Simulation summary

TiW₂ in #12, (1 0 0) facet, 11.8 Å slab by PBE => work function 3.72 eV
hcp Ru in #194, (101̄0) facet, 11.6 Å slab by PBE => work function 4.81 eV; vs experiment: work function = 4.6 eV (single crystal, (10-10) face, recommended from several methods)
C11b CuZr₂, (1 1 0) facet, 4.5 Å slab by PBEsol => work function 3.97 eV
HfNi, thin film exposing the (001) face, ~8 Å thick, outermost Hf replaced by Zr by optB88-vdW => work function 4.16 eV
FeB in #63, (0 0 1) facet, 7.4 Å slab by PBEsol => work function 5.10 eV; vs experiment: FeB (Pnma): work function = 3.6 eV
L12 PdNi₃, (1 1 1) facet, 8.4 Å slab by PBE => work function 5.00 eV
HfZr₅N₆ in #12, (1 0 0) facet, 13.8 Å slab by PBE => work function 2.21 eV
Fe2P-type Pt2Ge in P-62m, (10-10) surface, 17.6 Å film by PBEsol => work function 5.13 eV
ScTaGaAl, thin film exposing the (110) face, about 7 Å thick, orientation given in the ordered crystal's axes, with germanium in place of the outermost aluminum by PBEsol => work function 4.01 eV
4H-NbSe2 in P-6m2, sheet, 1 layer by LDA => work function 5.70 eV; vs experiment: NbSe2 (P63/mmc): work function = 5.9 eV
W₂MoTaN₄ in #156, (112̄0) facet, 7.2 Å slab by PBEsol => work function 4.50 eV
SnCuO₂ in #99, free-standing 2D crystal, 1L by rVV10 (remark: doubtful) => work function 5.29 eV